Simulation summary

At the DFT-r2SCAN level, TaNbC2 [P4/mmm] (+0.75% uniaxial strain along [110]) shows a lattice constant a of 3.173 Å, a lattice constant c of 4.467 Å, a density of 11.00 g/cm³, a mean distance to the nearest neighbour of 2.234 Å, a shortest distance from C to its first shell of neighbours of 2.234 Å and a longest distance from C to its first shell of neighbours of 2.254 Å.
According to PBE+U, hexagonal Co11Eu3C4 [P6/mmm] has a lattice constant a of 5.186 Å and a lattice constant c of 9.296 Å.
According to DFT-PBE, cubic Hf3N4 [I-43d] (+1% biaxial strain in the (111) plane) has a lattice constant a of 6.739 Å, a density of 12.84 g/cm³, a mean distance to the nearest neighbour of 2.196 Å, a shortest distance from N to its first shell of neighbours of 2.193 Å, a longest distance from N to its first shell of neighbours of 2.646 Å and a strain normal to the (111) plane of -0.760 %. Experimentally, unstrained Hf3N4 (Th3P4 type, I-43d) has a = 6.701 Å. Experimentally, unstrained Hf3N4 (cubic (c-Hf3N4), I-43d) has a density of 13.06 g/cm³.
According to DFT-r2SCAN, rhombohedral In2ScYN4 [R-3m] (under uniaxial strain of -3% in the [11-20] direction) has a lattice constant a of 3.338 Å, a lattice constant c of 31.99 Å, a density of 6.909 g/cm³, a mean distance to the nearest neighbour of 2.292 Å, a shortest distance from In to its first shell of neighbours of 2.307 Å and a longest distance from In to its first shell of neighbours of 2.400 Å.
According to DFT-PBE, monoclinic Ga2InAlSb4 [Pm] (under biaxial strain of -0.8% in the (001) plane) has a lattice constant a of 6.264 Å and a lattice constant b of 4.434 Å.
At the DFT-PBE level, FeNi3B3 [Cc] (+1.6% biaxial strain in the (001) plane) shows a lattice constant a of 6.475 Å, a lattice constant b of 4.994 Å, a lattice constant c of 7.692 Å, a density of 7.219 g/cm³, a mean distance to the nearest neighbour of 1.986 Å and a shortest distance from Fe to its first shell of neighbours of 2.029 Å.
According to DFT-PBEsol, orthorhombic barium metatitanate (under uniaxial strain of -0.75% in the [001] direction) has a lattice constant a of 3.972 Å, a lattice constant b of 5.680 Å, a lattice constant c of 5.664 Å, a density of 6.061 g/cm³, a mean distance to the nearest neighbour of 2.073 Å and a shortest distance from O to its first shell of neighbours of 1.872 Å. Experiment gives BaTiO3 (Amm2) a = 3.99, b = 5.669, c = 5.682 Å (diffraction, on the paper's own axes). Experiment gives unstrained BaTiO3 (phase not stated) a density of 6.017 g/cm³ (annealed commercial powder, X-ray diffraction).
At the DFT-PBEsol level, cubic SrTiO3 [Pm-3m] shows a lattice constant a of 3.893 Å, a density of 5.164 g/cm³, a mean distance to the nearest neighbour of 2.108 Å, a shortest distance from O to its first shell of neighbours of 1.946 Å and a longest distance from O to its first shell of neighbours of 1.946 Å. When it is measured, a = 3.907 Å (cubic) and the density is 5.13 g/cm³ (synthetic).
At the DFT-PBEsol level, rhombohedral Zn2PI [R3m] shows a lattice constant a of 4.030 Å, a lattice constant c of 21.43 Å, a density of 4.772 g/cm³, a mean distance to the nearest neighbour of 2.393 Å, a shortest distance from Zn to its first shell of neighbours of 2.248 Å and a longest distance from Zn to its first shell of neighbours of 2.328 Å.
At the PBE+D3(BJ) level, TaMoS2Se2 [P3m1] (-1.5% biaxial strain in the (0001) plane) shows a lattice constant a of 3.240 Å, a lattice constant c of 12.41 Å, a density of 7.339 g/cm³, a mean distance to the nearest neighbour of 2.466 Å, a shortest distance from Se to its first shell of neighbours of 2.530 Å and a longest distance from Se to its first shell of neighbours of 2.575 Å.
According to r2SCAN+D3(BJ), tetragonal SnZnCu2O4 [P4mm] (under 4 GPa) has a lattice constant a of 3.792 Å, a lattice constant c of 6.908 Å, a density of 6.272 g/cm³, a mean distance to the nearest neighbour of 1.971 Å, a shortest distance from Zn to its first shell of neighbours of 1.989 Å and a longest distance from Zn to its first shell of neighbours of 1.989 Å.
According to DFT-r2SCAN, cubic perovskite caesium tin bromide has a lattice constant a of 5.824 Å, a density of 4.130 g/cm³ and a mean distance to the nearest neighbour of 3.153 Å. Measurements on it find a = 5.785 Å (cubic perovskite, powder XRD).
At the PBE+D3(BJ) level, Pt3Ni2Ge2Si3 [Cmmm] shows a lattice constant a of 3.929 Å, a lattice constant b of 27.46 Å, a lattice constant c of 2.699 Å, a density of 10.63 g/cm³, a mean distance to the nearest neighbour of 2.423 Å and a shortest distance from Si to its first shell of neighbours of 2.345 Å.
At the DFT-r2SCAN level, rhombohedral antimony arsenide (SbAs) [R3m] shows a lattice constant a of 4.068 Å, a lattice constant c of 11.08 Å, a density of 6.168 g/cm³, a mean distance to the nearest neighbour of 2.729 Å, a shortest distance from As to its first shell of neighbours of 2.729 Å and a longest distance from As to its first shell of neighbours of 2.729 Å. When it is measured, a = 4.066, c = 10.889 Å (single crystal, 295 K, single-crystal X-ray diffraction). When SbAs (hexagonal, R-3m) is measured, the density is 6 g/cm³ (298 K).
According to DFT-r2SCAN, orthorhombic HgCd4Te5 [Imm2] has a lattice constant a of 4.644 Å, a lattice constant b of 23.20 Å, a lattice constant c of 6.556 Å, a density of 6.057 g/cm³, a mean distance to the nearest neighbour of 2.840 Å and a shortest distance from Cd to its first shell of neighbours of 2.838 Å.
According to PBE+D3(BJ), monoclinic Sn4S7Se [Cm] (under biaxial strain of +1.5% in the (100) plane) has a lattice constant a of 13.20 Å, a lattice constant b of 3.746 Å, a lattice constant c of 12.96 Å, a density of 4.627 g/cm³, a mean distance to the nearest neighbour of 2.605 Å and a shortest distance from Se to its first shell of neighbours of 2.708 Å.
At the DFT-PBEsol level, trigonal Ga2In4PAs5 [P3m1] (under 1.5 GPa) shows a lattice constant a of 4.148 Å, a lattice constant c of 20.40 Å, a density of 5.487 g/cm³, a mean distance to the nearest neighbour of 2.508 Å, a shortest distance from Ga to its first shell of neighbours of 2.345 Å and a longest distance from Ga to its first shell of neighbours of 2.507 Å.
According to DFT-PBEsol, TiW [Cmmm] (-3% uniaxial strain along [010]) has a lattice constant a of 3.173 Å, a lattice constant b of 4.369 Å, a lattice constant c of 4.474 Å, a density of 12.41 g/cm³, a mean distance to the nearest neighbour of 2.700 Å and a shortest distance from Ti to its first shell of neighbours of 2.700 Å.
According to DFT-r2SCAN, tetragonal TaZrPb2O6 [P4/mmm] (under 8 GPa) has a lattice constant a of 5.744 Å, a lattice constant c of 4.055 Å, a density of 9.713 g/cm³, a mean distance to the nearest neighbour of 2.171 Å, a shortest distance from Ta to its first shell of neighbours of 1.977 Å and a longest distance from Ta to its first shell of neighbours of 2.028 Å.
According to DFT-PBE, tetragonal GaCuSi [P4/nmm] (under biaxial strain of -1.5% in the (001) plane) has a lattice constant a of 4.157 Å, a lattice constant c of 5.618 Å, a density of 5.519 g/cm³, a mean distance to the nearest neighbour of 2.486 Å, a shortest distance from Si to its first shell of neighbours of 2.435 Å and a longest distance from Si to its first shell of neighbours of 2.588 Å.
According to DFT-PBEsol, AuGaS3 [Cc] has a lattice constant a of 5.504 Å, a lattice constant b of 11.27 Å, a lattice constant c of 6.851 Å, a density of 6.120 g/cm³, a mean distance to the nearest neighbour of 2.360 Å and a β of the conventional cell of 112.0 °.
At the PBE+U level, Ag5MnAsO6 [P-31c] shows a lattice constant a of 5.712 Å and a lattice constant c of 12.37 Å.
At the DFT-PBE level, tetragonal Hg4CsAs3 [P4/mmm] (remark: doubtful) shows a lattice constant a of 4.869 Å and a lattice constant c of 9.876 Å.
At the DFT-PBE level, rhombohedral Ga3NO3 [R-3m] (under uniaxial strain of -1% in the [11-20] direction) shows a lattice constant a of 5.928 Å, a lattice constant c of 14.80 Å, a density of 6.039 g/cm³, a mean distance to the nearest neighbour of 1.941 Å, a shortest distance from O to its first shell of neighbours of 1.929 Å and a longest distance from O to its first shell of neighbours of 2.117 Å.
According to rev-vdW-DF2, hexagonal TiSeTe [P-6m2] has a lattice constant a of 3.582 Å, a lattice constant c of 13.17 Å, a density of 5.772 g/cm³ and a mean distance to the nearest neighbour of 2.686 Å. In experiments on TiSeTe (CdI2 type, P-3m1), the density is 5.79 g/cm³ (X-ray diffraction).
According to DFT-PBEsol, rhombohedral AlInMgO4 [R3m] (under uniaxial strain of +1% in the [1-100] direction) has a lattice constant a of 3.306 Å, a lattice constant c of 25.10 Å, a density of 4.860 g/cm³, a mean distance to the nearest neighbour of 1.943 Å, a shortest distance from O to its first shell of neighbours of 1.855 Å and a longest distance from O to its first shell of neighbours of 2.188 Å.
According to DFT-PBE, tetragonal Al2PAs [P-4m2] has a lattice constant a of 3.972 Å, a lattice constant c of 5.616 Å, a density of 2.996 g/cm³, a mean distance to the nearest neighbour of 2.418 Å, a shortest distance from As to its first shell of neighbours of 2.462 Å and a longest distance from As to its first shell of neighbours of 2.462 Å.
At the DFT (LDA) level, orthorhombic Ti3HfSi8 [C222] shows a lattice constant a of 8.235 Å, a lattice constant b of 8.543 Å, a lattice constant c of 4.798 Å, a density of 5.379 g/cm³, a mean distance to the nearest neighbour of 2.521 Å and a shortest distance from Si to its first shell of neighbours of 2.495 Å.
According to DFT-PBE, trigonal ZnCoTe2 [P3m1] (under biaxial strain of +0.75% in the (11-20) plane) has a lattice constant a of 4.238 Å, a lattice constant c of 7.059 Å, a density of 5.782 g/cm³, a mean distance to the nearest neighbour of 2.581 Å, a shortest distance from Zn to its first shell of neighbours of 2.645 Å and a longest distance from Zn to its first shell of neighbours of 2.689 Å.
At the DFT-PBE level, orthorhombic SbTaO4 [Cmmm] shows a lattice constant a of 7.111 Å, a lattice constant b of 7.291 Å, a lattice constant c of 3.208 Å, a density of 7.323 g/cm³ and a mean distance to the nearest neighbour of 2.047 Å. In experiments on SbTaO4 (stibiotantalite, Pna21), the density is 7.53 g/cm³ (calculated from X-ray cell).
At the PBE+D3(BJ) level, trigonal copper indium phosphorus selenide (CuInP2Se6) [P-31c] (under biaxial strain of -0.75% in the (0001) plane) shows a lattice constant a of 6.310 Å, a lattice constant c of 13.06 Å, a density of 5.265 g/cm³, a mean distance to the nearest neighbour of 2.308 Å, a shortest distance from Se to its first shell of neighbours of 2.208 Å and a longest distance from Se to its first shell of neighbours of 2.208 Å. Measurements on unstrained CuInP2Se6 (trigonal, P-31c) find a = 6.395 Å.
At the PBE+D3(BJ) level, rhombohedral GaBiSe2Te [R3m] shows a lattice constant a of 4.047 Å, a lattice constant c of 28.13 Å, a density of 7.046 g/cm³ and a mean distance to the nearest neighbour of 2.797 Å.